Computed values

HSE run on Y2CuAl3 (010) (Cm), 4.4 Å film (remark: doubtful) finished: electronic density of states near the Fermi level (within about 0.2 eV) = 0.502 states/eV per atom
GGA-PBEsol run on Bi2SSe2, free-standing 2D crystal finished: calculated largest gap near E_F = 0.949 eV, calculated energy gap between occupied and unoccupied states = 0.949 eV
r²SCAN run on Ca2ScPd3, (101) film, about 10 Å thick (on the ordered crystal's own axes), with Li for the outermost Ca finished: E_vac − E_F = 3.59 eV
r²SCAN run on AgFeAsO4 (I-4) finished: volume per atom = 14.3 Å³ per atom
MACE-MPA-0 (machine-learned potential) run on CaRhSn2 (001) (Cmcm), 11.2 Å film finished: specific surface energy = 0.81 J/m^2
GGA-PBEsol run on ZrIr2Si, (001) slab, about 10 Å thick (on the ordered crystal's own axes), with Ru for the outermost Ir finished: electronic density of states near the Fermi level (within about 0.2 eV) = 0.794 states/eV per atom
r²SCAN run on NiAs-type titanium monosulfide finished: unit-cell edge length a = 3.267 Å, length of lattice vector c = 6.417 Å; vs measured: a = 3.299, c = 6.38 Å (diffraction)
HISS run on Sb2STe2 (R-3m), free-standing 2D crystal, 1 layer finished: electron affinity (EA) = 4.07 eV
GGA-PBEsol run on Ba3Fe2O5Te (P4/mmm) (remark: not the ground state) finished: electronic density of states near the Fermi level (within about 0.4 eV) = 0.468 states/eV per atom, degree of spin polarisation around E_F = -23.16 %, largest on-site spin moment = 3.213 Bohr magnetons
GGA-PBEsol run on LaAt3, iodine atom occupying an astatine lattice site (2-fold site) in a sheet, 1 in 24 finished: E_vac − E_VBM = 5.39 eV
r²SCAN run on MnFe4Pd2Ni (P4/mmm) finished: electronic density of states near the Fermi level (within about 0.4 eV) = 0.597 states/eV per atom, degree of spin polarisation around E_F = -48.14 %, largest on-site spin moment = 3.401 Bohr magnetons
GGA-PBEsol run on SmZn2Al2 (100) (I4/mmm), 4.1 Å film (remark: not the ground state) finished: net spin moment = 1.24 Bohr magnetons per atom
r²SCAN run on Cd3HgSe2Te2 (Pm) finished: unit-cell edge length a = 7.779 Å, lattice constant b = 4.502 Å, length of lattice vector c = 7.787 Å
GGA-PBEsol run on RuAgSn4 (Fmmm), neutral silver on the tin site (site 1 of 2), 24-atom cell, from the pure elements finished: ΔE_f = 0.90 eV
MACE-MPA-0 (machine-learned potential) run on AgGe2As3 (Cc) (remark: without LO-TO splitting) finished: highest-frequency Γ mode without LO–TO splitting = 238 cm^-1
DFT-LDA run on NaCaCrH6 (F-43m), Ni substituting for Cr, 1 in 4 (remark: doubtful: the moment doesn't fit the electron count, so bands are partly filled on this k-mesh) finished: total magnetization of the cell = 8.588 Bohr magnetons, largest on-site spin moment = 2.970 Bohr magnetons
GGA-PBEsol run on Ba2ScZrO6 (Fm-3m) finished: electronic density of states near the Fermi level (within about 0.4 eV) = 0.714 states/eV per atom
rVV10 run on TaWS3Se (P1), niobium atom occupying a tantalum lattice site (next to 6 S), 1 in 4 finished: electronic density of states near the Fermi level (within about 0.4 eV) = 0.499 states/eV per atom
GGA-PBEsol run on NaMnCl3 (R-3), (10-11) surface, 10.8 Å film finished: specific surface energy = 0.25 J/m^2
HSE run on BaAu3Ge (100) (I4mm), 4.7 Å film finished: calculated band gap E_g = 0.00 eV
optB86b-vdW run on LaCo2As2 (101) (I4/mmm), 11.2 Å film finished: E_vac − E_F = 4.58 eV
PET-OMAD-S (machine-learned potential) run on Cd9Se3Te5S (P31m), middle pair finished: pair binding energy (negative = bound) = -0.063 eV
GGA-PBEsol run on Y2FePt3Si4 (C222), lanthanum atom occupying an yttrium lattice site, 1 in 6 finished: substitution energy = 0.20 eV
GGA-PBEsol run on In2Ga2PAs3 (P-4m2), Pb substituting for Ga, 1 in 8 (remark: doubtful) finished: substitution energy = 1.41 eV
GGA-PBEsol run on Ag2AuGaF6 (010) (C2/m), 17.1 Å film finished: E_vac − E_VBM = 6.44 eV
PBEsol+D3 run on Ga8Te3Se5 (Cm), sheet, 2 layers (remark: doubtful) finished: electron affinity (EA) = 4.38 eV
r²SCAN run on Ca2Ag4Zn3Al (P-4m2), neutral Zn vacancy (5-fold site), 30-atom cell, from the pure elements (remark: doubtful) finished: ΔE_f = 0.81 eV
r²SCAN run on TaW5Mo (010) (Fmm2), 11.2 Å film finished: E_vac − E_F = 4.80 eV
r²SCAN+D4 run on CdZn2Te3 (Imm2), (010) surface, 13.2 Å film finished: electron affinity (EA) = 3.53 eV
r²SCAN run on V3C2 (R-3c), neutral hydrogen at an interstitial site, 40-atom cell, V-rich finished: ΔE_f = -0.12 eV
HSE06+D3(BJ) run on PtTeSe4 (P-1), free-standing 2D crystal, 3 layers finished: calculated band gap E_g = 0.70 eV
r²SCAN run on L12 NbCo3 (Pm-3m) finished: unit-cell edge length a = 3.602 Å, D_calc = 9.584 g/cm3, average nearest-neighbor distance ⟨d_NN⟩ = 2.547 Å, mean Co–neighbor distance (12 nearest neighbors) = 2.547 Å